Computed values

Calculations on TaMoCo2 (space group Pmmm, no. 47) with DFT-LDA yield a density of states within about 0.2 eV of the Fermi energy of 0.974 states/eV per atom. With r2SCAN meta-GGA, we obtain for LaCrSi2 (space group Cmcm, no. 63) (remark: not the ground state) a magnetization M of 0.7 μB per atom. Calculations on rock-salt titanium monocarbide (space group Fm-3m, no. 225) (+1.5% uniaxial strain along [001], other dimensions held) with DFT (PBEsol) (remark: without LO-TO splitting) yield an ω_max(Γ) of 537 1/cm. With DFT (PBEsol), we obtain for LaTeO (space group I4/mmm, no. 139) a formation enthalpy of -2.5 eV atom⁻¹. With DFT (PBEsol), we obtain for MgGaAlSeS2Te (space group P1, no. 1) a v_t (polycrystal) of 2.258 km s⁻¹ and a Debye temperature from elastic constants of 256.6 K. Calculations on Zr3Ti3Zn2Si (space group P-62m, no. 189) with DFT (PBEsol) yield a formation enthalpy of -0.4 eV atom⁻¹. With r²SCAN+SOC, we obtain for Ga2AlSb3 (space group F222, no. 22) a volume of 23 Å³ per atom. Calculations on VFeCoSn (space group F-43m, no. 216) with DFT (PBEsol) yield a magnetization M of 0.5 μB per atom. Calculations on wolframite-type scandium tantalate (+2% uniaxial strain along [100]) with LDA (VWN) yield a calculated energy band gap of 4.0 eV. With DFT (PBEsol), we obtain for In3Al2P3As2 (space group R3m) (at 6 GPa) a calculated energy band gap of 0.7 eV. With PBEsol+DMFT, we obtain for La2NiSi (space group R3m, no. 160) a largest long-lived d-shell local moment in the paramagnetic state of 0.052 Bohr magnetons, a maximum instantaneous local moment of a d shell of 1.032 Bohr magnetons and a mass enhancement factor of 1.085. Calculations on Ti8Mo2NiPt (space group I4/mmm, no. 139) with DFT (PBEsol) yield a formation enthalpy of -0.3 eV atom⁻¹. With HSE06 hybrid DFT, we obtain for NbRuSi (space group P-6m2, no. 187) a Debye temperature from elastic constants of 471.6 K. Calculations on Ta3W2Mo (space group P4/mmm, no. 123) with HSE06 hybrid DFT yield a density of states within about 0.2 eV of the Fermi energy of 0.645 states/eV per atom. With HSE06 hybrid DFT, we obtain for La2GaAl2Ge (space group P-6m2, no. 187) (remark: doubtful: it includes the strain energy of another functional's geometry) a formation enthalpy of -0.8 eV atom⁻¹. Calculations on Ba4N2ClI (space group R-3m) with r2SCAN meta-GGA yield an average electron effective mass of 0.58 m₀. Calculations on Pd4Ag3Au (space group R-3m, no. 166) with DFT (PBEsol) yield a bulk modulus K of 167 GPa. With PET-OMat-S (machine-learned potential), we obtain for TiPd (space group Pmma, no. 51) (on the lattice of TiAg) a lowest zone-centre optic mode frequency (negative when imaginary) of 68.28 1/cm. Calculations on NiCdGa (space group Amm2, no. 38) with DFT-LDA yield a formation enthalpy of -0.2 eV atom⁻¹. Calculations on CsAuS2 (space group P4/mbm, no. 127) with DFT (PBEsol) yield a formation enthalpy of -0.6 eV atom⁻¹. Calculations on Y2AlInO6 (space group Cm, no. 8) (-2% biaxial strain in the (100) plane) with N12-SX yield a calculated lowest direct band-gap energy E_dir of 4.814 eV. Calculations on Ta3AlC2 MAX phase (at 8 GPa) with PET-MAD-S 1.6 (machine-learned potential) yield a volume of 13 Å³ per atom. In experiments on Ta3AlC2 (P63/mmc) at ambient pressure, the volume is 13.18 Å³/atom (293 K, diffraction). With DFT-LDA, we obtain for Ac2SH4 (space group R-3m, no. 166) a formation enthalpy of -1.2 eV atom⁻¹. With r²SCAN+SOC, we obtain for Y2ZrP3 (space group I4/mmm, no. 139) (-1% biaxial strain in the (001) plane) a volume of 21 Å³ per atom.